Simulation summary

HoPO4 (space group I41/amd); LDA; volume 11 Å³/atom; vs lab value: volume = 11.86 Å³/atom (diffraction)
inverse spinel nickel ferrite (space group Imma); PBEsol+U, on the crystal relaxed again in that, with a U of 3.5 eV on Fe and 6.2 eV on Ni (remark: the highest of several in any direction); LO phonon at Γ 675 cm⁻¹
face-centered cubic iridium; revTPSS; net moment 0.0 μB/atom
Nb2AlC MAX phase (space group P63/mmc); BEEF-vdW; lattice constant a 3.115 Å; lattice constant c 13.951 Å; vs lab value: a = 3.107, c = 13.888 Å (X-ray diffraction)
Ni2P (space group P-62m); HSEsol; spin moment of Ni 0.00 μB
monoclinic Na₇Co₂O₆ (space group C2/c); vdW-DF3-opt2; volume 14 Å³/atom; vs lab value: volume = 14.47 Å³/atom (diffraction)
gamma-copper(I) bromide; GGA-PBE; calculated least direct gap 0.43 eV; vs lab value: band gap = 2.91 eV (zinc blende, 300 K)
cubic Laves phase NbCr₂; r2SCAN+rVV10; energy of formation 0.1 eV/atom; vs lab value: formation enthalpy = -20.9 kJ/mol (cubic, 298 K)
ilmenite sodium bismuthate (space group R-3); GGA-PBEsol; volume 14 Å³/atom; vs lab value: volume = 14.30 Å³/atom (diffraction)
CsCl-type cesium iodide (space group Pm-3m); SCAN; volume 48 Å³/atom; vs lab value: volume = 47.62 Å³/atom (diffraction)
monoclinic ZrO2 (space group P21/c); SCAN; bulk modulus 188 GPa; vs lab value: bulk modulus = 210 GPa (ZrO2 type, 7-coordinated)
PbCl2-type thorium disulfide; PET-MAD (a learned potential that was trained on r2SCAN), at its own relaxed structure and not DFT's; volume 22 Å³/atom; vs lab value: volume = 22.29 Å³/atom (diffraction)